Formula	Symmetry	System	Functional	Remark	top zone-centre optical mode [cm^-1]	experiment
trigonal Te	P3221	+1.6% uniaxial strain along [11-20]	PBE+D3(BJ)	without LO-TO splitting	128	unstrained Te (crystalline tellurium, P3121): highest zone-centre phonon 142 cm⁻¹ (Raman scattering)